compound & symmetry & case & experimental value & functional & remark & result \\
\hline
YP2 & P6/mmm & - & - & PBEsol & - & density of states N(E) averaged over approximately E$_F$ ± 0.2 eV 0.373 states/eV per atom; average band velocity magnitude at E$_F$ 9.406 10⁵ m/s \\
ZrTiTa$_2$Mo$_6$ & Amm2 & - & - & MACE-MPA-0 (machine-learned potential) & - & ΔE$_f$ -0.04 eV atom⁻¹ \\
Pb$_5$CdSe$_6$ & C2/m & - & - & HSE06 & doubtful & CBM effective mass 0.19 mₑ \\
BaCa$_2$I$_2$Br$_4$ & C2 & - & - & PET-MAD-S 1.6 (machine-learned potential) & - & ΔE$_f$ -2.36 eV atom⁻¹ \\
Sc2InAlN4 & Pm & +1.5% biaxial strain in the (010) plane, other dimensions held & - & HSE06 & - & computed energy band gap 2.79 eV \\
Al$_2$Te$_5$ & Cmc2$_1$ & +2% (001) biaxial strain & - & LDA & - & volume per atom 31.9 Å³/atom \\
ZnFeP$_2$O$_7$ & P1 & - & - & PBEsol+SOC & doubtful: it includes the strain energy of another functional's geometry & energy of mixing ΔE$_{mix}$ (reference states: Fe$_2$P$_2$O$_7$ and Zn$_2$P$_2$O$_7$, both in space group C2/m) 6.071 meV atom⁻¹ \\
Zr3Sc3Ru2Pd4 & I4/mmm & - & - & r2SCAN & - & lowest ω$_{opt}$(Γ) (< 0 if imaginary) 69.13 cm^-1 \\
ordered FrBr$_{0.75}$I$_{0.25}$ & Cmmm & - & - & r2SCAN & doubtful & m$_h$* (harmonic average over directions) 2.021 mₑ \\
BaPt$_4$Ga & F$\bar{4}$3m & - & - & r2SCAN & without LO-TO splitting & maximum zone-center phonon frequency (no LO-TO splitting) 202 cm^-1 \\
TiNb$_2$ & Cmmm & - & - & PET-MAD-S 1.6 (machine-learned potential) & - & lowest ω$_{opt}$(Γ) (< 0 if imaginary) 58.34 cm^-1 \\
KLaO$_2$ & R$\bar{3}$m & - & volume 18.49 Å³/atom (diffraction) & PBEsol & - & volume per atom 18.2 Å³/atom \\
TaAl & P$\bar{6}$m2 & - & TaAl (phase not stated): formation enthalpy -19.2 kcal/mol, or -0.416 eV/atom (298 K) & r2SCAN & - & ΔE$_f$ -0.22 eV atom⁻¹ \\
HfPtS$_4$ & P$\bar{3}$m1 & +2% (0001) biaxial strain & - & LDA & - & lowest ω$_{opt}$(Γ) (< 0 if imaginary) 32.10 cm^-1 \\
ScIn$_2$Al & P4/mmm & with the lattice vectors of YIn$_2$Al & - & vdW-DF2 & without LO-TO splitting & maximum zone-center phonon frequency (no LO-TO splitting) 147 cm^-1 \\
CrPbS2 & R-3m & - & - & HSE12s & - & computed energy band gap 0.00 eV \\